{"formula": "Ag3Ti", "sg": "I4/mmm, no. 139", "xc": "GGA-PBEsol", "volume [Å³ per atom]": 16}
{"formula": "Ga2N4ScY", "sg": "I-4m2, no. 119", "xc": "GGA-PBEsol", "volume [Å³ per atom]": 11}
{"formula": "C6H8N3O5Re", "sg": "P-1", "xc": "r²SCAN+D3(BJ)", "volume [Å³ per atom]": 10, "experiment": "volume 10.56 Å³/atom (292 K, diffraction)"}
{"formula": "BiCl6MnRb", "sg": "P312, no. 149", "xc": "PET-OMat-S (machine-learned potential)", "volume [Å³ per atom]": 34}
{"formula": "C5H3BrN2O2", "sg": "P1, no. 1", "case": "external pressure of 4 GPa", "xc": "PET-MAD-S 1.6+D3(BJ) (machine-learned potential)", "volume [Å³ per atom]": 10}
{"formula": "Cs4ZnCdSb2H2", "sg": "Pm", "case": "+0.5% uniaxial strain along [001]", "xc": "PET-OMAD-S (machine-learned potential)", "volume [Å³ per atom]": 36}
{"formula": "As3Bi2Ga4In", "sg": "R3m, no. 160", "xc": "MACE-MPA-0 (machine-learned potential)", "volume [Å³ per atom]": 29}
{"formula": "B4Co2Mn", "sg": "Immm, no. 71", "case": "↑↓↑↓ spin order", "xc": "LDA", "volume [Å³ per atom]": 7}
{"formula": "SSnZn", "sg": "Cmcm, no. 63", "case": "external pressure of 1 GPa", "xc": "rev-vdW-DF2", "volume [Å³ per atom]": 22}
{"formula": "CdF6Rh", "sg": "R-3, no. 148", "xc": "vdW-DF-C09", "volume [Å³ per atom]": 13}
{"formula": "Hf5TiC4N2", "sg": "C2/m", "xc": "r²SCAN", "volume [Å³ per atom]": 12}
{"formula": "Pt3Al", "sg": "Cmmm", "xc": "GGA-PBEsol", "volume [Å³ per atom]": 15}
{"formula": "Pb2Y2ZnW2O12", "sg": "R-3", "case": "-0.5% biaxial strain in the (0001) plane", "xc": "SevenNet-l3i5 (machine-learned potential)", "volume [Å³ per atom]": 13}
{"formula": "C18H14O2S2", "sg": "P-1, no. 2", "xc": "r²SCAN+D3(BJ)", "volume [Å³ per atom]": 10, "experiment": "volume 10.94 Å³/atom (293 K, diffraction)"}
{"formula": "B4Nb3", "sg": "Immm, no. 71", "case": "ε_biax = +1% in the (100) plane", "xc": "GGA-PBEsol", "volume [Å³ per atom]": 10, "experiment": "unstrained B4Nb3 (Immm): volume 10.97 Å³/atom (diffraction)"}
{"formula": "Ag2O4Sc", "sg": "I4_1/a, no. 88", "xc": "GGA-PBEsol", "volume [Å³ per atom]": 11}